Computed values

## monoclinic WMoS4 in Pm, No. 6, +2.4% biaxial strain in the (001) plane
PBE+D3(BJ) results
longest center-to-vertex distance in the W coordination polyhedron: 2.814 Å
strain perpendicular to the (001) plane: -2.522 %

## In3GaTe4, two-dimensional structure
TPSS results
conduction band minimum below the vacuum level: 4.1 eV

## CsCl-type MgAu, +1.5% biaxial strain in the (111) plane
DFT (PBE) results
minimum optical phonon frequency ω_min at the Γ point (imaginary modes negative): 171.4 1/cm

## rhombohedral Sn2Sb2Te5 in R3m, No. 160
PET-MAD-S 1.6 (machine-learned potential) results
remark: doubtful: it includes the strain energy of another functional's geometry
formation energy from the elements: -0.2 eV per atom

## rhombohedral CoNiO2 in R-3m, No. 166, -3.6% biaxial strain in the (0001) plane
DFT (PBE) results
strain perpendicular to the (0001) plane: 3.962 %

## rhombohedral K4ZnPAs in R3m, No. 160
HSE06@PBE results
calculated direct gap E_g,dir: 1.526 eV

## tetragonal CsLiZnF4 in P4/mmm, No. 123
r2SCAN meta-GGA results
V/N: 16 Å^3/atom

## rhombohedral GeSb2S4 in R-3m, No. 166
rVV10 results
remark: without LO-TO splitting
maximum zone-center phonon frequency (no LO-TO splitting): 345 1/cm

## rhombohedral AlRhCo2 in R-3m, No. 166, on the lattice of IrRhCo2
DFT (PBE) results
magnetic moment: 0.7 μ_B/atom

## tetragonal LiTaO3 in P4/mbm, No. 127
GW (G0W0 from PBEsol) results
calculated bandgap energy: 3.7 eV
measured: LiTaO3 (R3c): band gap = 4.8 eV

## tetragonal SrAl2SnO6 in I-42m, No. 121
SevenNet-0 (machine-learned potential) results
formation energy from the elements: -2.5 eV per atom

## rhombohedral NbTiCN in R3m, No. 160
DFT (PBE) results
calculated bandgap energy: 0.0 eV

## hexagonal ZrSi in P63/mmc, No. 194, -1.6% biaxial strain in the (0001) plane
PET-OMat-S (machine-learned potential) results
E_strain: 4.725 meV/atom
average in-plane stress (σ_xx + σ_yy)/2 (tensile > 0): -2.181 GPa

## rhombohedral Tl3SbTe3 in R3m, No. 160
DFT (PBEsol) results
minimum optical phonon frequency ω_min at the Γ point (imaginary modes negative): 18.93 1/cm

## tetragonal Li3AuF4 in I4/mmm, No. 139
PET-MAD-S 1.6 (machine-learned potential) results
remark: without LO-TO splitting
maximum zone-center phonon frequency (no LO-TO splitting): 549 1/cm

## orthorhombic CoAuSi2 in Pmn21, No. 31
PET-OMat-S (machine-learned potential) results
formation energy from the elements: -0.1 eV per atom

## trigonal Mn3Co6Ga2Si in P-3m1, No. 164
DFT (PBEsol) results
D_calc: 8.618 g cm⁻³
average nearest-neighbor distance ⟨d_NN⟩: 2.393 Å
cell length a: 3.964 Å
lattice parameter c: 9.714 Å
mean distance between the silicon site and the 8 closest atoms: 2.396 Å

## cubic Mn3SnC in Pm-3m, No. 221
MACE-MPA-0 (machine-learned potential) results
V/N: 12 Å^3/atom

## tetragonal Ru2Al3 in I4/mmm, No. 139
DFT (PBE) results
V/N: 14 Å^3/atom

## orthorhombic Fe3CoPt3Ni5 in Pmm2, No. 25, -2.25% biaxial strain in the (001) plane
DFT (PBE) results
cell length a: 3.604 Å
lattice constant b: 3.612 Å
lattice parameter c: 11.26 Å
D_calc: 12.52 g cm⁻³
average nearest-neighbor distance ⟨d_NN⟩: 2.533 Å
minimum first-shell distance around Fe: 2.492 Å

## PtSi5C5Sn in P3m1
DFT (PBE) results
DOS within ~0.4 eV of E_F: 0.118 states/eV per atom

## cubic Si3Ge5 in P-43m, No. 215, -0.5% biaxial strain in the (001) plane
CHGNet 0.3.0 (machine-learned potential) results
remark: without LO-TO splitting
maximum zone-center phonon frequency (no LO-TO splitting): 228 1/cm

## Heusler AuCuZn2 in Fm-3m
DFT (PBE) results
V/N: 15 Å^3/atom
measured: volume = 14.26 Å³/atom (diffraction)

## monoclinic Zn2SnGeN4 in Pc, No. 7
DFT (PBE) results
minimum optical phonon frequency ω_min at the Γ point (imaginary modes negative): 103.8 1/cm

## tetragonal SnSi3 in P-4m2, No. 115
WC results
V/N: 24 Å^3/atom

## monoclinic CdHgCu4Si2Se8 in Pm, No. 6
DFT (PBE) results
calculated bandgap energy: 0.2 eV

## cubic CsSrI3 in Pm-3m, No. 221
DFT (PBEsol) results
Hill shear modulus: 6.57 GPa
polycrystalline Young's modulus (Hill): 17.17 GPa
c11: 36.28 GPa
c12: 4.06 GPa
c44: 3.24 GPa

## monoclinic InCu7O4 in C2/m, No. 12, +1% uniaxial strain along [001]
DFT (PBE) results
calculated direct gap E_g,dir: 0.625 eV

## rock-salt ScN
AM05 results
Hill shear modulus: 166.0 GPa
polycrystalline Young's modulus (Hill): 393.5 GPa
c11: 420.2 GPa
c12: 102.8 GPa
c44: 170.9 GPa
Voigt-Reuss-Hill Poisson ratio ν_VRH: 0.186

## monoclinic LaPb2TaO6 in C2/m, No. 12
HSE06@PBE results
calculated direct gap E_g,dir: 3.095 eV

## Rh
DFT (PBE) results
remark: doubtful
c12: 179.3 GPa
Voigt-Reuss-Hill Poisson ratio ν_VRH: 0.249
v_L (polycrystal): 6.178 km/s
measured: C12 = 193.5 GPa (single crystal, 300 K), Poisson's ratio = 0.26 (polycrystal, 295 K), longitudinal speed of sound = 6194 m/s (fcc)

## chalcopyrite CuInTe2
HSEsol results
calculated bandgap energy: 0.9 eV
measured: band gap = 0.95 eV (chalcopyrite, 298 K)